Calculated properties

With LDA, we obtain for a bismuth substitutional on selenium (Bi$_{Se}$) (next to 3 In) in InGaSeTe (space group P3m1) (1 in 8) (remark: doubtful: it includes the strain energy of another functional's geometry) a substitutional energy of 1.85 eV. With PBE, we obtain for Zn$_{4}$Te$_{3}$Se (space group P$\bar{4}$3m) a density of 5.360 g/cc, a mean nearest-neighbour distance of 2.584 Å, an a of 6.074 Å, an average bond length from Se to its 4 closest atoms of 2.536 Å and an average bond length from Te to its 4 closest atoms of 2.663 Å. With PBEsol, we obtain for a (001) slab of orthorhombic lanthanum scandium oxide (8.5 Å film) an E$_{vac}$ − E$_{CBM}$ of 2.16 eV. With HSE06@PBE, we obtain for a (10$\bar{1}$0) slab of Ga$_{5}$AlN$_{6}$ (space group P31m) (4.8 Å film) a calculated direct gap E$_{g}$,dir of 2.568 eV. Calculations on a 2D sheet of 2H-tungsten(IV) telluride (4 layers) with rev-vdW-DF2 yield a calculated energy band gap of 0.84 eV. Experimentally, WTe2 (6-layer polytype, Pmn21) has a band gap of 0.03 eV (film, doped, 2 layers, 10 K, ARPES). With r²SCAN, we obtain for PtAu (space group P4/mmm) (remark: doubtful) a density of states N(E) averaged over approximately E$_{F}$ ± 0.4 eV of 0.699 states/eV per atom. Calculations on GeSi$_{3}$O$_{8}$ (space group Cmmm) with HSE06@PBE yield a calculated width of the largest electronic gap close to E$_{F}$ of 5.572 eV and a calculated HOMO-LUMO energy gap ΔE$_{HL}$ of 5.572 eV. Calculations on a (11$\bar{2}$0) slab of TaMoCN (space group P$\bar{6}$m2) (4.4 Å film) with r²SCAN yield a workfunction of 4.02 eV. With PBE, we obtain for the (001) surface of RhO2 (space group P42/mnm) (6.2 Å film) a valence band maximum below the vacuum level of 5.49 eV. Calculations on a neutral scandium-site vacancy (V$_{Sc}$) in In$_{2}$ScN$_{3}$ (space group Cmc2$_{1}$) (24-atom cell, from the pure elements) with PBE yield a defect formation energy of 9.55 eV. Calculations on Sr2ZrSnO6 (space group C2/m) with PBEsol yield a formation energy per atom of -2.88 eV/atom. Calculations on Au$_{3}$TaS$_{2}$Te$_{2}$ (space group Cmm2) (under -0.8% of biaxial strain in the (010) plane (on the ordered crystal's own axes)) with LDA yield an a of 8.106 Å, a unit-cell edge length b of 8.749 Å and a lattice constant c of 5.881 Å. Calculations on a bromine substitutional on selenium (Br$_{Se}$) in a sheet of HfSe$_{2}$ (hafnium(IV) selenide) (7.14% Br) with PBE (remark: doubtful) yield a workfunction of 4.92 eV. With optB88-vdW, we obtain for a neutral gallium antisite on the copper site (Ga$_{Cu}$) in LaCuGa$_{3}$ (space group I4mm) (25-atom cell, from the pure elements) (remark: doubtful: it includes the strain energy of another functional's geometry) a defect formation energy of 0.12 eV. Calculations on a neutral germanium-site vacancy (V$_{Ge}$) (site 2 of 2) in GeSi$_{2}$N$_{4}$ (space group Pm) (28-atom cell) with RPBE yield a calculated width of the largest electronic gap close to E$_{F}$ of 3.053 eV and a calculated HOMO-LUMO energy gap ΔE$_{HL}$ of 0.000 eV. With PBEsol, we obtain for W$_{2}$MoS$_{3}$O$_{6}$ (space group Cmmm) an average bond length from S to its 2 closest atoms of 2.278 Å. With PBEsol, we obtain for Nb$_{2}$As$_{3}$P (space group Cm) an incompressibility of 143 GPa. Calculations on AlB2-type zirconium boride with PET-OMat-S (machine-learned potential) yield a volume of 10.3 Å^3/atom. Experimentally, it has a volume of 10.18 Å³/atom (diffraction). Calculations on a (10$\bar{1}$0) slab of B$_{6}$N$_{3}$As$_{2}$P (space group P31m) (13.4 Å film) with PBEsol yield an E$_{vac}$ − E$_{CBM}$ of 4.03 eV. Calculations on a neutral C vacancy (site 2 of 3) in Ti3W3C5 (space group Cm) (33-atom cell) with PBEsol yield a density of states N(E) averaged over approximately E$_{F}$ ± 0.4 eV of 0.371 states/eV per atom. Calculations on a neutral sulfur-site vacancy (V$_{S}$) (site 2 of 3) in K$_{3}$Na$_{3}$B$_{2}$S$_{6}$ (space group P$\bar{1}$) (28-atom cell, from the pure elements) with LDA (remark: doubtful: it includes the strain energy of another functional's geometry) yield a defect formation energy of 4.02 eV. With r²SCAN, we obtain for CdSnHg$_{2}$Te$_{2}$S$_{2}$ (space group P4/mmm) a density of states N(E) averaged over approximately E$_{F}$ ± 0.4 eV of 0.246 states/eV per atom. Calculations on a (010) slab of Hf$_{4}$ZnSn (space group C2/m) (5.4 Å film) with PBEsol yield a mean nearest-neighbour distance of 2.882 Å, a film thickness (nucleus to nucleus) of 3.678 Å and a shortest interatomic distance d$_{min}$ of 2.830 Å. Calculations on a neutral tellurium-site vacancy (V$_{Te}$) (next to 2 Pd and 1 Pt) in PtPdTe$_{4}$ (space group P2/m) (24-atom cell) with PBEsol yield a density of states N(E) averaged over approximately E$_{F}$ ± 0.4 eV of 0.456 states/eV per atom. With HSE06@PBE, we obtain for a (110) slab of chalcopyrite lithium indium ditelluride (6.9 Å film) a valence band maximum below the vacuum level of 5.97 eV. Calculations on an antimony substitutional on sulfur (Sb$_{S}$) in demicheleite-(Cl) (bismuth thiochloride) (1 in 8) with PBE+D3(BJ) yield an a of 7.826 Å, a unit-cell edge length b of 4.018 Å, a lattice constant c of 9.951 Å, an average bond length at the dopant site (3 nearest neighbors) of 2.998 Å and a relative change in volume per atom of 3.090 %. With PBEsol, we obtain for Hf$_{6}$ZrTiC$_{2}$N$_{6}$ (space group Pm) a density of states N(E) averaged over approximately E$_{F}$ ± 0.4 eV of 0.292 states/eV per atom. With PET-OMat-S (machine-learned potential), we obtain for In$_{3}$P$_{2}$As (space group I$\bar{4}$m2) an elastic modulus C$_{44}$ of 38.60 GPa, a Poisson's ratio (Hill) of 0.272, a Vickers hardness (empirical model) of 4.387 GPa, a longitudinal wave speed c$_{L}$ in a polycrystal of 4.373 km s⁻¹, a v$_{t}$ (polycrystal) of 2.448 km s⁻¹ and a θ$_{D}$^el of 268.9 K. With PET-OMat-S (machine-learned potential), we obtain for CuSi$_{2}$P$_{3}$ (space group P3m1) a volume of 18.3 Å^3/atom. With PBE, we obtain for the (001) surface of Pd4Se (space group P-421c) (11.3 Å film) (remark: doubtful: it includes the strain energy of another functional's geometry) a surface formation energy of 1.06 J/m^2. With PET-OMAD-S (machine-learned potential), we obtain for Ta2CuAl (space group Pmmm) an incompressibility of 167 GPa. With r2SCAN+rVV10, we obtain for a (001) slab of HfTi$_{4}$N$_{5}$ (space group Immm) (7.6 Å film) a calculated energy band gap of 0.00 eV.